Calculated properties

When the (001) surface of CaPd4P2 (P42/mnm) (7.4 Å film) is calculated with r²SCAN, the work function is 4.18 eV. We ran r²SCAN on Zn substituting for Cu in orthorhombic CuGeO3 (Pmma) (1 in 6) (remark: not the ground state) and found that its computed widest gap near the Fermi level is 1.100 eV and its computed gap between filled and empty levels is 1.100 eV. Experiment gives undoped CuGeO3 (Pmma) an optical gap of 3.5 eV (roughly, at an unstated temperature, from the absorption edge).